| Crystal | Space group | lab value | Functional | V/N [Å^3/atom] |
|---|---|---|---|---|
| CZTS | #7 | Cu2ZnSnS4 (I-4): volume 20.02 Å³/atom (293 K, diffraction) | DFT (r2SCAN) | 20 |
| Cs6W2MoO12 | #70 | - | DFT (r2SCAN) | 25 |
| Mo2AlSi3 | #5 | - | DFT (r2SCAN) | 14 |
| MoBeSi | #129 | - | DFT (r2SCAN) | 12 |
| Fe2NiIr | #139 | - | DFT (r2SCAN) | 12 |
| CaAc2HfS6 | #14 | - | DFT (r2SCAN) | 25 |
| α-aluminum fluoride | #167 | volume 10.90 Å³/atom (diffraction) | DFT (r2SCAN) | 11 |
| Ba2CaNbO5(OH) | Cm | - | DFT (r2SCAN) | 14 |